Calculated properties

1. In₂NP, (100)-oriented slab, about 8 Å thick (on the ordered crystal's own axes), with As for the outermost P: HSEsol ionization energy 5.8 eV
2. rock salt cadmium sulfide (Fm3̄m), (001)-oriented surface, 10.8 Å film: LDA ionization energy 5.3 eV; vs measured: CdS (P63mc): ionisation energy = 7.26 eV (photoemission)
3. ordered CdIBr₀.₅Cl₀.₅, two-dimensional (2D) nanosheet: LDA ionization energy 6.4 eV
4. ordered InTe₀.₅S₀.₅ (Pmn2₁), (110)-oriented surface, 7.8 Å film: PBE0@PBE ionization energy 6.1 eV